First-principles data

We ran AM05 on monoclinic lead mercury zinc oxide (PbHg$_2$Zn$_2$O$_5$) [C2/m, No. 12] and found that its mean atomic volume is 13.1 Å³ per atom.
We ran SCAN on MoWN2 [P-6m2] and found that its DOS within ~0.2 eV of E$_F$ is 0.511 states/eV per atom and its average Fermi velocity is 6.644 10⁵ m/s.
When cubic NbTaMo$_2$ intermetallic [Fm$\bar{3}$m, No. 225] is calculated with DFT-r2SCAN, the theoretical energy band gap is 0.00 eV.
We ran MACE-MPA-0 (machine-learned potential) on cubic cesium sodium indium fluoride (Cs$_2$NaInF$_6$) [Fm$\bar{3}$m, No. 225] and found that its longitudinal wave velocity of the polycrystalline aggregate is 3.454 km s⁻¹, its v$_t$ (polycrystal) is 1.951 km s⁻¹ and its Debye temperature (elastic) is 243.8 K.
When Ni4GeSi3 [Pm] (+2.4% biaxial strain in the (001) plane) is calculated with DFT-PBEsol, the mean atomic volume is 12.4 Å³ per atom.
Experimentally, BaTiO3 (tetragonal, P4mm) has a smallest direct gap of 3.13 eV (single crystal, 298 K, from k^2 extrapolation, optical absorption edge). We ran DFT-HSE06 on orthorhombic barium metatitanate (BaTiO$_3$) [Amm2, No. 38] and found that its theoretical smallest direct gap is 3.908 eV.
We ran DFT-r2SCAN on tetragonal tungsten iridium oxide (WIrO$_6$) [P4/mmm, No. 123] and found that its DOS within ~0.2 eV of E$_F$ is 0.393 states/eV per atom.
When InBSb2 [P-4m2] is calculated with DFT-PBEsol, the lattice constant a is 4.057 Å, the unit cell dimension c is 6.173 Å, the density ρ is 6.032 g/cm³, the mean distance to the closest neighbouring atom is 2.465 Å, the minimum distance from In to its nearest neighbors is 2.755 Å and the largest In–ligand distance in the first coordination shell is 2.755 Å.
We ran DFT-PBEsol on Ag2In2Si [Cm] and found that its mean atomic volume is 19.5 Å³ per atom.
Experiment gives TaMoN (P4/nmm) a volume of 12.34 Å³/atom (diffraction). When TaMoN [P3m1] is calculated with DFT-PBE, the mean atomic volume is 13.0 Å³ per atom.
When hexagonal IrPd$_3$ intermetallic [P$\bar{6}$m2, No. 187] is calculated with SevenNet-l3i5 (machine-learned potential), the heat of formation is 0.07 eV atom⁻¹.
We ran DFT-PBE on orthorhombic titanium vanadium silicide (TiVSi$_2$) [Cmmm, No. 65] (at p = 4 GPa) and found that its largest Ti–ligand distance in the first coordination shell is 2.851 Å and its volume change is -2.621 %.